RPBE predicts that post-perovskite CaPtO3 has a formation energy of -1.4 eV per atom.
vdW-DF2 gives CuSe3Br (Pmna) a calculated bandgap of 0.8 eV. Experiment gives CuSe3Br (phase not stated) an optical gap of 2.0 eV (single crystal, 298 K, approximate value, spectral reflectance).
r²SCAN, at 300 K with vibrations predicts that HfGeO4 (hafnium germanate) (I41/a) has a volume per atom of 10 A^3/atom. As measured, it has a volume of 10.34 Å³/atom (diffraction).
r²SCAN+rVV10 gives K3SmAs2S8 (C2/c) an a-axis lattice constant of 10.365 angstrom, a unit-cell parameter b of 18.595 angstrom, a unit cell dimension c of 8.753 angstrom and an angle between the a and c axes of 116.46 °.